crystal & symmetry & case & functional & remark & result & measured \\
\hline
C10H2I2O2S2 & #14 & at a pressure of 6 GPa & HSE06+D3(BJ) & - & mean electron effective mass 1.51 m_e & - \\
Fe3Pt2Ni3 & R3m & - & GGA-PBEsol & - & lattice constant a 2.611 Å; lattice constant c 49.68 Å; density 12.46 g/cm³; mean distance to the nearest neighbour 2.494 Å & - \\
Ta4CrW3N4 & I4mm & - & HISS & - & volume 11.9 Å³/atom & - \\
NaLi2LaBi2 & #164 & - & GGA-PBEsol & - & elastic constant C33 63.36 GPa; elastic constant C44 31.95 GPa; Poisson's ratio (Hill average) 0.189; longitudinal speed of sound in a polycrystal 3.439 km/s; transverse speed of sound in a polycrystal 2.129 km/s; elastic Debye temperature 238.3 K & - \\
RbLiPtF6 & P-31c & - & GGA-PBEsol & - & volume 16.6 Å³/atom & - \\
Zr2NiGeSi & #12 & -2.4% isotropic strain within the (001) plane & HSE & - & density of states within about 0.2 eV of the Fermi level 0.394 states/eV per atom; energy relative to the unstrained cell 18.57 meV/atom; mean in-plane stress, positive in tension -8.138 GPa & - \\
NaO (sodium peroxide) & #194 & - & PBEsol+D3(BJ) & - & calculated band gap 1.98 eV & - \\
PtZrVTe6 & #8 & - & HSE & - & net magnetic moment 0.17 μB/atom & - \\
AlNi6Ga & P4/mmm & - & GGA-PBEsol & - & density of states within about 0.2 eV of the Fermi level 0.919 states/eV per atom; spin polarisation near the Fermi level -38.56 %; largest spin moment on one atom 0.247 μB & - \\
TiFe5B2 & Immm & on the lattice of HfFe5B2 & r²SCAN & doubtful & net magnetic moment 1.36 μB/atom & - \\
Sr3PbSn2O9 & #164 & - & HSE & - & calculated smallest direct gap 2.122 eV & - \\
K2CeF6 & #189 & - & GGA-PBEsol & - & volume 15.1 Å³/atom & - \\
Ag3P11 & #8 & -4.5% isotropic strain within the (001) plane & PET-OMat-S (machine-learned potential) & - & volume 19.8 Å³/atom & unstrained Ag3P11 (Cm): volume 20.31 Å³/atom (diffraction) \\
MgZnSSe & #6 & - & GGA-PBEsol & without LO-TO splitting & highest zone-center phonon frequency 354 cm-1 & - \\
Mo4WAl & #12 & +2% isotropic strain within the (001) plane & EAM (force field) & - & volume 16.3 Å³/atom & - \\
Fe14CoPd & #139 & - & MACE-MPA-0 (machine-learned potential) & - & bulk modulus 189 GPa & - \\
BaSr2MgTe4 & #10 & P2/m atomic arrangement with 46% mixed pairs & SevenNet-l3i5 (machine-learned potential) & - & volume 37.1 Å³/atom & - \\
Li2MnGeSe4 & I-42m & spins 120° spiral & GGA-PBEsol & - & net magnetic moment 0.00 μB/atom & - \\
KAg3CdC6N6 & #149 & (0001)-plane biaxial strain: +1.5%, cell clamped out of plane & mBJ & - & hole mass (harmonic mean over directions) 1.394 m_e & - \\
FrLiHgSe2 & #119 & - & HSE & - & volume 29.6 Å³/atom & - \\
SrLaAlO4 & I4mm & - & r²SCAN & - & lowest optical phonon at the zone centre (negative if imaginary) 122.7 cm⁻¹; mean electronic relative permittivity 4.008; long-wavelength refractive index (mean over directions) 2.002; birefringence (extraordinary less ordinary index) 0.017 & SrLaAlO4 (I4/mmm): refractive index 1.9663 (at 589 nm, middle principal value); SrLaAlO4 (tetragonal, I4/mmm): electronic permittivity 4.2 (along a, infrared reflectance) \\
K2TiBr4I2 & #12 & - & DFT-LDA & - & volume 29.6 Å³/atom & - \\
BaCoSe2O8 & #148 & 120° spin spiral & r²SCAN & - & largest spin moment on one atom 2.597 μB; energy relative to the parallel start 1.067 meV per Co atom & - \\
MoFe4Au & #216 & -1% isotropic strain within the (001) plane & MACE-MPA-0 (machine-learned potential) & - & volume 12.6 Å³/atom & - \\
PbGe3 & #115 & -1% isotropic strain within the (110) plane & r²SCAN & - & strain normal to the (110) plane 0.868 % & - \\
tetragonal perovskite strontium zirconium oxide & - & at a pressure of 3 GPa & r²SCAN & - & mean electron effective mass 0.69 m_e & - \\
TaCu2 & #71 & - & PET-OMat-S (machine-learned potential) & doubtful: it relaxed to a cell whose proportions differ from the given one's by over 8% & volume 14.0 Å³/atom & - \\
IrAlO4 & #65 & - & r²SCAN & - & volume 9.9 Å³/atom & - \\
coesite (silicon dioxide) & - & -1.6% strain applied along the [001] axis & HSE & - & longest distance from Si to its first shell of neighbours 1.621 Å & - \\
AgTmS2 & R-3m & - & r²SCAN & - & net magnetic moment 0.49 μB/atom & - \\
C7H3F2N & P21/m & at 3 GPa & HSE06+D3(BJ) & - & mean electron effective mass 1.89 m_e & - \\
C16H14IN3Te2 & #1 & - & HSE06+D3(BJ) & - & calculated band gap 2.80 eV & - \\